{"compound": "rock-salt AgCl", "space_group": "Fm-3m", "system": "on the r2SCAN structure", "method": "HSE", "theoretical band gap [eV]": 2.4, "experiment": "band gap 3.2 eV (indirect)"}
{"compound": "ferrosilite (FeSiO3)", "space_group": "Pbca", "method": "PBE+U", "lattice constant a [Å]": 5.367, "lattice constant b [Å]": 18.657, "lattice constant c [Å]": 9.287, "experiment": "a = 5.237, b = 18.418, c = 9.078 Å (297 K, diffraction, on the paper's own axes)"}
{"compound": "scheelite SrWO4", "space_group": "I4_1/a", "method": "revTPSS", "volume [Å³/atom]": 15}
{"compound": "rock salt KCl", "space_group": "Fm-3m", "method": "BLYP", "lattice constant a [Å]": 6.469, "experiment": "a = 6.293 Å (sylvite)"}
{"compound": "CaF2", "space_group": "Fm-3m", "method": "PBE0", "remark": "of the electrons alone, at long wavelengths", "refractive index": 1.45, "birefringence": 0.000, "experiment": "refractive index 1.434 (fluorite, visible light); CaF2 (Fm-3m): size of the birefringence 0.0025 (evaporated film, from columnar microstructure, optic axis normal to film)"}
{"compound": "Tl3TaS4", "space_group": "I-43m", "system": "on the r2SCAN+rVV10 structure", "method": "HSE", "theoretical band gap [eV]": 3.2, "experiment": "band gap 2.7 eV (optical absorption edge)"}
{"compound": "LiEuPSe4", "space_group": "Ama2", "method": "rev-vdW-DF2", "formation energy [eV/atom]": -0.9}
{"compound": "beta-MnS", "space_group": "F-43m", "method": "revPBE+D3", "remark": "D3 may have made this false", "theoretical band gap [eV]": 0.9}
{"compound": "half-Heusler HfCoSb", "method": "vdW-DF-cx", "isotropic shear modulus [GPa]": 88.4, "isotropic Young's modulus [GPa]": 223, "isotropic Poisson's ratio": 0.261, "elastic constant C11 [GPa]": 299, "elastic constant C12 [GPa]": 83.8, "elastic constant C13 [GPa]": 83.8, "experiment": "Young's modulus 192 GPa (half-Heusler, polycrystal, PEM)"}
{"compound": "Heusler Co2TiAl", "space_group": "Fm-3m", "method": "BLYP", "volume [Å³/atom]": 13}
{"compound": "B2 ZrRu", "method": "HSEsol", "volume [Å³/atom]": 17, "experiment": "volume 17.21 Å³/atom (diffraction)"}
{"compound": "hexagonal CdS", "method": "revPBE+D3", "static dielectric constant": 9, "experiment": "static permittivity 8.9 (300 K)"}
{"compound": "triclinic CuWO4", "method": "optB88-vdW", "formation energy [eV/atom]": -1.8, "experiment": "formation enthalpy -1105 kJ/mol (298 K)"}
{"compound": "Heusler Co2FeGe", "space_group": "Fm-3m", "method": "PET-OMat (a learned potential that was trained on PBE), at its own relaxed structure and not DFT's", "formation energy [eV/atom]": -0.2, "experiment": "formation enthalpy -46.39 kJ/mol (powder, 298 K, high-temperature direct synthesis calorimetry)"}
{"compound": "Eu3Fe5O12", "space_group": "Ia-3d", "method": "r2SCANh", "formation energy [eV/atom]": -2.4}
{"compound": "CdI2-type CoBr2", "method": "revPBE+D3", "remark": "D3 may have made this false", "electronic permittivity": 8.00}
{"compound": "tetragonal CsO2", "space_group": "I4/mmm", "method": "vdW-DF2", "formation energy [eV/atom]": -1.1, "experiment": "formation enthalpy -286.2 kJ/mol, or -0.9888 eV/atom (single crystal, 298 K)"}
{"compound": "rhombohedral BiFeO3", "space_group": "R3c", "method": "PBE+D3", "theoretical least direct gap [eV]": 0.99}
{"compound": "cubic SrTiO3", "space_group": "Pm-3m", "method": "rev-vdW-DF2", "lattice constant a [Å]": 3.913, "experiment": "a = 3.905 Å (perovskite, 298 K)"}
{"compound": "γ-CuBr", "space_group": "F-43m", "method": "r2SCAN0", "remark": "of the electrons alone, at long wavelengths", "refractive index": 1.99, "birefringence": 0.000, "experiment": "refractive index 2.152 (at 532 nm)"}
{"compound": "C15 LuFe2", "space_group": "Fd-3m", "method": "revPBE+D3", "volume [Å³/atom]": 15}
{"compound": "alpha-GaAsO4", "method": "r2SCAN+D3", "isotropic shear modulus [GPa]": 22.8, "isotropic Young's modulus [GPa]": 57.4, "isotropic Poisson's ratio": 0.257, "elastic constant C11 [GPa]": 56.5, "elastic constant C12 [GPa]": 24.2, "elastic constant C13 [GPa]": 25.3, "experiment": "C11 59.32 GPa (single crystal, Brillouin spectroscopy), C12 21.1 GPa (single crystal, Brillouin spectroscopy)"}
{"compound": "K3GdF6", "space_group": "P2_1/c", "method": "B3LYP", "spin moment of Gd [μB]": 6.84}
{"compound": "Ba2TiGe2O8", "space_group": "Cmm2", "method": "r2SCANh", "volume [Å³/atom]": 16, "experiment": "volume 15.61 Å³/atom (diffraction)"}
{"compound": "δ-TaN", "space_group": "Fm-3m", "method": "GGA-PBE", "lattice constant a [Å]": 4.417, "experiment": "a = 4.33 Å (powder)"}
{"compound": "α-Al2O3", "space_group": "R-3c", "system": "on the r2SCAN structure", "method": "HSE", "remark": "on the structure from r²SCAN", "electronic permittivity": 3.05, "experiment": "electronic permittivity 3.1 (single crystal, 300 K)"}
{"compound": "Eu3Sb4S9", "space_group": "Pnma", "method": "r²SCAN", "spin moment of Eu [μB]": 6.81}
{"compound": "L21 Co2TiGa", "method": "GGA-PBEsol", "volume [Å³/atom]": 12, "experiment": "volume 12.50 Å³/atom (diffraction)"}
{"compound": "Ruddlesden-Popper Sr2TiO4", "space_group": "I4/mmm", "method": "r2SCAN+rVV10", "remark": "the highest polar mode's", "TO phonon at Γ [cm⁻¹]": 558}
{"compound": "ZnB12O14(OH)10", "space_group": "P2_1/c", "method": "HSE06+D3", "formation energy [eV/atom]": -2.0}
{"compound": "SrBi2Nb2O9", "space_group": "Cmc21", "method": "HSEsol", "highest phonon at Γ with LO-TO splitting [cm⁻¹]": 922}
{"compound": "α-BaZn2As2", "space_group": "Pnma", "system": "on the r2SCAN structure", "method": "LC-ωPBE", "theoretical band gap [eV]": 4.7, "experiment": "BaZn2As2 (tetragonal ThCr2Si2-type (beta), I4/mmm): band gap 0.23 eV (ceramic, four-probe dc conductivity)"}